fluorite CdF2 [Fm-3m] by PBE => enthalpy of formation -2.17 eV per atom [measured: formation enthalpy -700 kJ/mol (298 K, thermochemical tables)]
V7O8 [C2/m] by r2SCAN+U => average volume per atom 10.3 Å3/atom